MACE-MPA-0 (machine-learned potential) predicts that TiPd₃ intermetallic (I4/mmm, no. 139) has an energy of formation of -0.61 eV/atom. As measured, TiPd3 (P63/mmc) has a formation enthalpy of -260 kJ/mol. r2SCAN predicts that the potassium strontium bromide KSrBr₃ (R3̄, no. 148) has an energy of formation of -2.35 eV/atom. r2SCAN gives Al₄PtCuMo₈Nb₂ (Cm, no. 8) an energy of formation of -0.18 eV/atom. PBEsol gives Rb2AlGaSe3S (P1) an energy of formation of -1.06 eV/atom. PBEsol predicts that the lead telluride Pb₈Te (I4/mmm, no. 139) has an energy of formation of -0.02 eV/atom. PET-OMat-S (machine-learned potential) predicts that Zn₃CdSeS₂Te (Imm2, no. 44) has an energy of formation of -0.63 eV/atom. MACE-MPA-0 (machine-learned potential) gives MnGe2 (I4/mcm) an energy of formation of -0.04 eV/atom. HSE06 predicts that Ru₄Bi₇Pb intermetallic (Cm, no. 8) has an energy of formation of 0.01 eV/atom. PBEsol predicts that Ru₂PtAl₃ intermetallic (P4/mmm, no. 123) has an energy of formation of -0.82 eV/atom. SevenNet-l3i5 (machine-learned potential) gives BaAg2VSe3S (P1) (remark: doubtful: it relaxed to a cell whose proportions differ from the given one's by over 8%) an energy of formation of -0.83 eV/atom. r2SCAN predicts that Sc₄CuAu₃Ga₄ intermetallic (Pm, no. 6) has an energy of formation of -0.75 eV/atom. LDA gives SnGeBi₂Se₅ (Cm, no. 8) (remark: doubtful: it includes the strain energy of another functional's geometry) an energy of formation of -0.23 eV/atom.